Computed values

crystal	space group	system	method	result	measured
HgAgPS4	I-4, no. 82	fixed NaHgPS4 cell	WC	calculated direct gap E_g,dir 1.440 eV	unstrained HgAgPS4 (Pc): band gap 2.63 eV (optical band gap)
Ba4Si3O10	I4/mmm, no. 139	-	r2SCAN	calculated direct gap E_g,dir 3.188 eV	-
Au3PTe2S2	Pc, no. 7	-	PBE0	calculated direct gap E_g,dir 1.774 eV	-
V4Co5Sb5	I-4	+2% biaxial strain in the (100) plane, other dimensions held	WC	calculated direct gap E_g,dir 0.809 eV	-
B-tantalum(V) oxide	C2/c, no. 15	uniaxial [100] strain of +0.75%	CAM-B3LYP	calculated direct gap E_g,dir 7.973 eV	unstrained Ta2O5 (Amm2): band gap 4.0 eV (powder, diffuse reflectance)
ordered ZrS1.5Se0.5	-	two-dimensional (2D) nanosheet	r2SCAN	calculated direct gap E_g,dir 1.283 eV	-
Pb4MgS5	R-3m, no. 166	-	r2SCANh	calculated direct gap E_g,dir 1.292 eV	-
AlGa6N3As4	Imm2, no. 44	sheared by +2.25% between the [010] and [001] axes	HSE06	calculated direct gap E_g,dir 0.418 eV	-
Sn2Al2AgLiSe8	Imm2, no. 44	uniaxial [001] strain of +1.5%	HSE06	calculated direct gap E_g,dir 0.895 eV; 50th-percentile optical transition energy 5.347 eV	-
C8H5ClN4	P-1	+1% biaxial strain in the (001) plane	r2SCAN+D3(BJ)	calculated direct gap E_g,dir 3.000 eV	-
scheelite strontium tungsten oxide	I41/a, no. 88	uniaxial [110] strain of -1.5%	PBEsol	calculated direct gap E_g,dir 4.313 eV	-
strontium hafnium selenide	Amm2, no. 38	-	HSE06	calculated direct gap E_g,dir 1.436 eV; 50th-percentile optical transition energy 4.256 eV	-
Tl4HClBr2	P2/m, no. 10	fixed Cs4HClBr2 cell	DD-RSH-CAM	calculated direct gap E_g,dir 3.284 eV	-
C11H7AuIN	P-1, no. 2	under 2 GPa pressure	HSE03	calculated direct gap E_g,dir 3.009 eV	-
GaInMgTe4	I-4, no. 82	-	LDA	calculated direct gap E_g,dir 1.105 eV	-
NaSbTe2	R3m	-	HSE06	calculated direct gap E_g,dir 1.458 eV; hole effective mass (harmonic mean over directions) 0.491 mₑ	NaSbTe2 (alloy, Fm-3m): band gap 0.47 eV